Simulation summary

## rock-salt scandium nitride, -0.75% (110) biaxial strain
TPSS results
mean density of states in a window of roughly ±0.2 eV centred on E_F: 0.024 states/eV per atom

## MgCu5 (P-62m)
r²SCAN results
mean density of states in a window of roughly ±0.2 eV centred on E_F: 0.284 states/eV per atom

## MoAu3 (R-3m)
TM results
remark: doubtful
mean density of states in a window of roughly ±0.2 eV centred on E_F: 0.669 states/eV per atom

## tungsten digermanide (I4/mmm), -1.2% (110) biaxial strain
r²SCAN results
mean density of states in a window of roughly ±0.2 eV centred on E_F: 0.184 states/eV per atom
⟨v_F⟩: 4.735 10⁵ m/s
total energy per atom referenced to zero strain: 6.635 meV per atom
average in-plane stress (tensile positive): -6.171 GPa

## Zr4InBi (Cmmm)
GGA-PBEsol results
mean density of states in a window of roughly ±0.2 eV centred on E_F: 0.842 states/eV per atom

## AgPtCuAl5 (P4mm)
GGA-PBEsol results
mean density of states in a window of roughly ±0.2 eV centred on E_F: 0.294 states/eV per atom

## rhombohedral Bi (R-3m), -1% biaxial strain in the (10-10) plane
WC results
mean density of states in a window of roughly ±0.2 eV centred on E_F: 0.120 states/eV per atom
total energy per atom referenced to zero strain: 1.422 meV per atom
average in-plane stress (tensile positive): -0.582 GPa

## Co4PdCu (P-6), +1.6% [11-20] uniaxial strain, lateral dimensions fixed
TM results
mean density of states in a window of roughly ±0.2 eV centred on E_F: 0.855 states/eV per atom
spin polarization ratio near the Fermi energy: -66.83 %
largest atomic spin magnetic moment: 1.834 μ_B

## TaCo2Al (Fm-3m)
vdW-DF-cx results
mean density of states in a window of roughly ±0.2 eV centred on E_F: 0.658 states/eV per atom
⟨v_F⟩: 2.465 10⁵ m/s
spin polarization ratio near the Fermi energy: -0.61 %
largest atomic spin magnetic moment: 0.823 μ_B
experiment: ordered moment = 0.75 μB (for Co)

## CdZr3O (Cmcm), at the lattice parameters of MgZr3O
r²SCAN results
mean density of states in a window of roughly ±0.2 eV centred on E_F: 0.608 states/eV per atom
G_Hill: 65.01 GPa
VRH-averaged elastic modulus E: 165.2 GPa
VRH Poisson's ratio: 0.271
polycrystalline longitudinal elastic wave velocity v_l: 5.353 km s⁻¹
aggregate shear-wave velocity V_S: 3.002 km s⁻¹

## In2BiSe (P4/mmm)
HISS results
mean density of states in a window of roughly ±0.2 eV centred on E_F: 0.289 states/eV per atom
⟨v_F⟩: 11.18 10⁵ m/s

## rock-salt cobalt(II) oxide (Fm-3m), +1.6% biaxial strain parallel to (110), zero out-of-plane strain
LAK results
remark: not the ground state
mean density of states in a window of roughly ±0.2 eV centred on E_F: 1.813 states/eV per atom
⟨v_F⟩: 0.854 10⁵ m/s
spin polarization ratio near the Fermi energy: -100 %
largest atomic spin magnetic moment: 2.706 μ_B
experiment: unstrained CoO (Fm-3m): ordered moment = 3.98 μB (for Co)

## Sr2ZrTaO6 (Fm-3m)
r²SCAN results
mean density of states in a window of roughly ±0.2 eV centred on E_F: 0.197 states/eV per atom
G_Hill: 86.43 GPa
VRH-averaged elastic modulus E: 223.7 GPa
elastic constant C11: 370.6 GPa
elastic constant C12: 86.41 GPa
elastic constant C44: 61.24 GPa

## WMo6 (C2/m)
mBEEF results
mean density of states in a window of roughly ±0.2 eV centred on E_F: 0.599 states/eV per atom

## sodium iron trifluoride (Cmcm)
GGA-PBEsol results
mean density of states in a window of roughly ±0.2 eV centred on E_F: 0.648 states/eV per atom
spin polarization ratio near the Fermi energy: -100 %
largest atomic spin magnetic moment: 3.646 μ_B
experiment: NaFeF3 (Pnma): ordered moment = 4.25 μB (for Fe, at 2 K, by neutron diffraction, on a powder)

## Mn5CoNi (R3m), +2% biaxial strain parallel to (0001), zero out-of-plane strain
GGA-PBEsol results
mean density of states in a window of roughly ±0.2 eV centred on E_F: 1.508 states/eV per atom
total energy per atom referenced to zero strain: 17.55 meV per atom
average in-plane stress (tensile positive): 12.87 GPa

## Ca2IrInO6 (C2/m), at the lattice parameters of Sr2IrInO6
GGA-PBEsol results
mean density of states in a window of roughly ±0.2 eV centred on E_F: 0.492 states/eV per atom
largest atomic spin magnetic moment: 1.069 μ_B

## La3CuZn2CdSi2 (Amm2), at the lattice parameters of Sc3CuZn2CdSi2
GGA-PBEsol results
mean density of states in a window of roughly ±0.2 eV centred on E_F: 0.542 states/eV per atom

## Cu2Pb2PBi3 (C2)
WC results
mean density of states in a window of roughly ±0.2 eV centred on E_F: 0.288 states/eV per atom

## Nb2NiPt (P2/m), -0.75% (001) biaxial strain
r²SCAN results
mean density of states in a window of roughly ±0.2 eV centred on E_F: 0.938 states/eV per atom
total energy per atom referenced to zero strain: 2.294 meV per atom
average in-plane stress (tensile positive): -3.035 GPa

## Sc4CdCu2Zn (R-3m), -0.75% biaxial strain in the (0001) plane
HSEsol+SOC results
mean density of states in a window of roughly ±0.2 eV centred on E_F: 0.558 states/eV per atom
total energy per atom referenced to zero strain: 1.225 meV per atom
average in-plane stress (tensile positive): -1.504 GPa

## TiW2Mn (P4/nmm), +1.2% (001) biaxial strain
vdW-DF results
mean density of states in a window of roughly ±0.2 eV centred on E_F: 0.602 states/eV per atom

## V3Cr5 (Im-3m)
r²SCAN results
mean density of states in a window of roughly ±0.2 eV centred on E_F: 0.647 states/eV per atom

## Ce2Ir3PdSi4 (P-4m2), at 5 GPa
r²SCAN results
remark: doubtful: the average over energy may be far from the value at the Fermi level itself, and can even change the other way
mean density of states in a window of roughly ±0.2 eV centred on E_F: 0.777 states/eV per atom